NaTa3N5 (Cmcm): calculated and measured properties

### Volume
| source | value | notes |
|---|---|---|
| r2SCAN | 11.76 Å³/atom | calculated |
| PBEsol | 11.62 Å³/atom | calculated |
| PBE | 11.96 Å³/atom | calculated |
| lab | 11.69 Å³/atom | diffraction |